Compound, Case, observed, Method, Volume [Å³ per atom]
β-bismuth tetratitanate, (001)-plane biaxial strain: -1%, unstrained Bi2Ti4O11 (C2/m): volume = 12.24 Å³/atom (diffraction), PBEsol, 12.0